Ba3 Mg1 N1 [No. 194] / DFT (r2SCAN) / atomic volume 39 Å3/atom
RuIrBr6 [P-31m] / r²SCAN+rVV10 / atomic volume 27 Å3/atom
O6 Pb2 Sr1 Te1 [No. 225] / r²SCANh / atomic volume 15 Å3/atom
H2 Li1 O2 P1 [No. 12] / r²SCAN+rVV10 / atomic volume 12 Å3/atom; vs observed: volume 12.86 Å³/atom (293 K, diffraction)
Ge1 Ta4 Te4 [No. 72] / DFT-PBE / atomic volume 30 Å3/atom
pyrite-type Ir3Te8 [No. 148] / DFT (r2SCAN) / atomic volume 25 Å3/atom
C2 Ca1 [No. 166] / DFT (r2SCAN) / atomic volume 17 Å3/atom; vs observed: C2 Ca1 (P-1): volume 16.32 Å³/atom (diffraction)
brownmillerite-type Sr2Fe2O5 [No. 46] / r²SCAN+rVV10 / atomic volume 13 Å3/atom; vs observed: volume 13.57 Å³/atom (diffraction)